Within rev-vdW-DF2, the (10-11) surface of AlCu (R-3m) (7.2 Å film) is found to have a work function of 4.54 eV.

The (010) facet of Ta2WMoN4 (Cm) (thickness t = 6.1 Å) was studied in DFT-PBEsol, where its electron affinity equals 3.75 eV.

Within MACE-MPA-0 (machine-learned potential), Li2TaNbO6 (R-3) (remark: without LO-TO splitting) is found to have a highest zone-center phonon frequency of 883 cm⁻¹.

Within DFT-r2SCAN, the (001) surface of C54 TiSi2 (Fddd) (17.0 Å film) is found to have a surface energy of 2.00 J/m².

Within DFT-PBE, the (100) facet of orthorhombic Ag3Sn (thickness t = 7.3 Å) is found to have a work function of 4.35 eV.

WMoB4 (P-6m2) was studied in PW91+SOC, where its density of states within about 0.4 eV of the Fermi level equals 0.280 states/eV per atom.

Within r²SCAN+SOC, the (11-20) facet of Nb2CSb MAX phase (thickness t = 6.6 Å) is found to have a density of states within about 0.2 eV of the Fermi level of 0.626 states/eV per atom.

Within rSCAN, the (100) facet of rutile (TiO2) (thickness t = 9.2 Å) is found to have an electron affinity of 5.39 eV. In the lab, TiO2 (rutile, P42/mnm) shows an electron affinity of 3.9 eV (approximate).

Ge substituting for P in Al4PAs2Sb (P-42m) (1 in 4) was studied in DFT-r2SCAN (remark: doubtful), where its substitution energy equals 2.06 eV.

Within DFT-PBEsol, the (11-20) facet of Ge4Si3C (R3m) (thickness t = 9.4 Å) is found to have a work function of 4.66 eV.

Within PET-OMAD-S (machine-learned potential), Pb3Sn2SeTe4 (I4mm) is found to have a volume of 31.5 Å³ per atom.

The (110) surface of Li2PdAl (F-43m) (6.5 Å film) was studied in PET-OMat-S (machine-learned potential), where its surface energy equals 0.90 J/m².

Within PET-MAD-S 1.6+D3(BJ) (machine-learned potential), the (010) facet of ZnSnAsP (Cc) (thickness t = 4.1 Å) is found to have a surface energy of 0.76 J/m².

A neutral V_{Te} center (site 3 of 3) in a sheet of ordered GaTe0.5Se0.5 (36-atom supercell) was studied in DFT-PBE (remark: doubtful), where its ionization potential equals 5.28 eV.

The (010) facet of Fe5Ni (Cmmm) (thickness t = 5.9 Å) was studied in DFT-PBE, where its calculated band gap equals 0.00 eV.

A two-dimensional crystal of β-GaSe (P6_3/mmc) (1-layer) was studied in optB86b-vdW, where its electron affinity equals 4.03 eV. When GaSe (phase not stated) is measured, the electron affinity is 3.35 eV.

The (11-20) facet of ordered Ga0.6Al0.4P (R3m) (thickness t = 7.8 Å) was studied in DFT-PBE, where its mean distance to the nearest neighbour equals 2.353 Å, its distance between the film's outermost nuclei equals 6.275 Å and its shortest distance between two atoms equals 2.340 Å.

Within DFT-r2SCAN, a sheet of Bi3SbSeTe5 (remark: doubtful) is found to have an electron affinity of 4.53 eV.

Within DFT (LDA), a two-dimensional crystal of ZnAl2P2I2 (Fmm2) (2-layer-thick film) (remark: doubtful) is found to have an ionization potential of 5.09 eV.

Within DFT-PBE, the (0001) facet of hexagonal-diamond Ge (d_slab = 10.0 Å, hydrogen termination) is found to have a distance between the film's outermost nuclei other than H of 7.424 Å and a shortest distance between two atoms other than H of 2.476 Å.

Hg3B2O6 (R-3c) was studied in PET-OMAD-S+D3(BJ) (machine-learned potential), where its volume equals 13.1 Å³ per atom. Experimentally, Hg3B2O6 (R-3c) has a volume of 13.55 Å³/atom (293 K, diffraction).

A two-dimensional crystal of As2Sb2SeTe5 (Pm) (2-layer-thick film) was studied in PBE+D3(BJ), where its cleavage energy equals 0.48 J/m².

Within DFT-PBEsol, Ta2NbVO10 (Pm) is found to have a formation energy of -2.68 eV per atom.

Within TPSS, the (110) surface of Cd2V2O7 (C2/m) (5.5 Å film) is found to have an electron affinity of 4.62 eV.